r2SCAN+D3(BJ) run on Sr5Se4Te (001) (I4/m, tetragonal), 9.4 Å thick film finished: γ_surf = 0.49 J/m²
OFR2 run on Pd2B (Pnnm, orthorhombic), Au_Pd center, substitution level 1/16 (remark: doubtful: it includes the strain energy of another functional's geometry) finished: substitution energy = 0.97 eV
HSEsol run on In3Al2P5 (010) (Cm, monoclinic), 6.1 Å thick film finished: calculated band gap = 1.27 eV [observed: In3Al2P5 (alloy, P63mc): band gap = 2.23 eV (nanostructure, 300 K, photoluminescence)]
DFT (r2SCAN) run on Hf5Ru4Ni (P4/mmm), (110) surface, 6.8 Å film finished: WF = 4.35 eV
DFT (PBEsol) run on RhF3 (Fd-3m), neutral Rh vacancy, 32-atom cell finished: calculated largest energy gap near the Fermi level = 0.552 eV, calculated occupied-unoccupied gap = 0.000 eV
DFT (PBEsol) run on LaZnRhGe2 (100) (I-4m2, tetragonal), 4.2 Å thick film (remark: doubtful) finished: electronic DOS in a window of about ±0.2 eV centered on the Fermi energy = 0.684 states/eV per atom
hybrid DFT (HSE06) run on Sc3Ir2Ni (P-3m1, trigonal), Pd_Ir center (site 2 of 3), substitution level 1/12 finished: electronic DOS in a window of about ±0.4 eV centered on the Fermi energy = 0.404 states/eV per atom
DFT (PBEsol) run on MnCoGa2 (I4/mmm), Al substituting for Ga, 1 in 16 finished: electronic DOS in a window of about ±0.4 eV centered on the Fermi energy = 0.676 states/eV per atom, total magnetization of the cell = 0.000 μ_B, maximum local spin moment = 2.627 μ_B
DFT (r2SCAN) run on Sc8Fe3RuPd4 (I4/mmm) (remark: doubtful) finished: electronic DOS in a window of about ±0.4 eV centered on the Fermi energy = 0.324 states/eV per atom
DFT (r2SCAN) run on Ti2Si3C5 (I-4m2, tetragonal) finished: lattice parameter a = 3.157 Å, cell length c = 22.91 Å
hybrid DFT (HSE06) run on lithium hexafluoroplumbate (Li2PbF6) (P-31m, trigonal) finished: calculated band gap = 5.28 eV
DFT (r2SCAN) run on BaCu2Si (P63/mmc, hexagonal) finished: enthalpy of formation = -0.30 eV per atom